Calculated properties

Al2In2PbSrTe8 (P422, tetragonal)
functional: HSE06 hybrid DFT
volume: 34.8 Å3/atom

Ca8Te3SeF8 (C2/m, monoclinic)
functional: DFT (PBEsol)
volume: 18.6 Å3/atom

C6H8Tl2O4 (P-1, triclinic)
functional: rVV10
volume: 10.9 Å3/atom

Sn2RuNiLa (P4/nmm, tetragonal)
functional: r2SCAN meta-GGA
volume: 21.0 Å3/atom

Hg3SeTe2 (C2, monoclinic)
functional: PET-OMAD-S (machine-learned potential)
volume: 28.4 Å3/atom

CoTaSe5 (Cmcm, orthorhombic), +2.25% [100] uniaxial strain
functional: rVV10
volume: 21.9 Å3/atom

Sr4Ba2N3H3 (C2/m, monoclinic), biaxially strained by +1% in the (010) plane
functional: HSE03
volume: 21.0 Å3/atom

YLaSi2O7 (C2/c, monoclinic), C2 atomic arrangement with 33% mixed pairs
functional: HSE06 hybrid DFT
volume: 13.8 Å3/atom

BaKAs (F-43m, cubic)
functional: HSE06 hybrid DFT
volume: 39.7 Å3/atom

Ru5Pt4 (I4/mmm, tetragonal)
functional: r2SCAN meta-GGA
volume: 14.3 Å3/atom

Ti5Mo (P6/mmm)
functional: MACE-MPA-0 (machine-learned potential)
volume: 16.6 Å3/atom

PbGeSi4N8 (I-4)
functional: r2SCAN meta-GGA
volume: 10.9 Å3/atom

AlCr2TiC2 (P63/mmc, hexagonal), external pressure of 20 GPa
functional: SevenNet-0 (machine-learned potential)
volume: 10.1 Å3/atom

Co4Fe4N (I4/mmm, tetragonal)
functional: DFT (PBEsol)
volume: 10.4 Å3/atom

Zn3Hf5 (P4/mmm, tetragonal), biaxially strained by -3% in the (001) plane
functional: MACE-MPA-0 (machine-learned potential)
volume: 19.1 Å3/atom

C4H5N3O5 (P-1, triclinic)
functional: HSE06+D3(BJ)
volume: 9.9 Å3/atom
experimental value: volume 9.84 Å³/atom (170 K, diffraction)

VTi2HfO8 (C222, orthorhombic), biaxially strained by -0.8% in the (100) plane
functional: r2SCAN meta-GGA
volume: 11.8 Å3/atom

NaLaSn2O6 (P4/mmm)
functional: r2SCAN meta-GGA
volume: 13.2 Å3/atom

Al2Ru (Fddd, orthorhombic), biaxially strained by -1% in the (001) plane
functional: DFT (PBEsol)
volume: 13.5 Å3/atom

Sn2GaAu2 (Cmc21, orthorhombic), +1.2% [010] uniaxial strain
functional: HSE12s
volume: 24.3 Å3/atom

VTa2WC3 (R3m, rhombohedral)
functional: PET-OMat-S (machine-learned potential)
volume: 11.5 Å3/atom

ordered Mg0.5Hg0.25Zn0.25Se (R3m, rhombohedral)
functional: vdW-DF-cx
volume: 26.4 Å3/atom

V2CrRuN4 (P3m1)
functional: r2SCAN meta-GGA
volume: 8.7 Å3/atom

TiSe2 (P63/mmc, hexagonal)
functional: r²SCAN+D3(BJ)
volume: 22.1 Å3/atom
experimental value: TiSe2 (P-3m1): volume 21.60 Å³/atom (diffraction)

InZn2Sb2 (I4/mmm, tetragonal)
functional: vdW-DF-cx
volume: 24.3 Å3/atom

Bi2SrO4 (C2/m, monoclinic), external pressure of 3 GPa
functional: rev-vdW-DF2
volume: 16.8 Å3/atom

laitakarite (Bi4Se3) (R-3m, rhombohedral)
functional: GFN1-xTB (tight binding)
volume: 27.5 Å3/atom
experimental value: volume 30.08 Å³/atom (diffraction)

Hg2Mg4SeTe5 (Cm, monoclinic)
functional: MACE-MPA-0 (machine-learned potential)
volume: 34.2 Å3/atom

La4SbP2Se (P2/m)
functional: DFT (PBEsol)
volume: 28.5 Å3/atom

NbSrF6 (Fm-3m, cubic), -1.2% [110] uniaxial strain
functional: PET-OMat-S (machine-learned potential)
volume: 21.9 Å3/atom

AlSc2 (P63/mmc, hexagonal), biaxially strained by +1% in the (10-10) plane
functional: PET-OMAD-S (machine-learned potential)
volume: 20.9 Å3/atom

Al6Co (R-3m, rhombohedral)
functional: DFT (PBEsol)
volume: 14.9 Å3/atom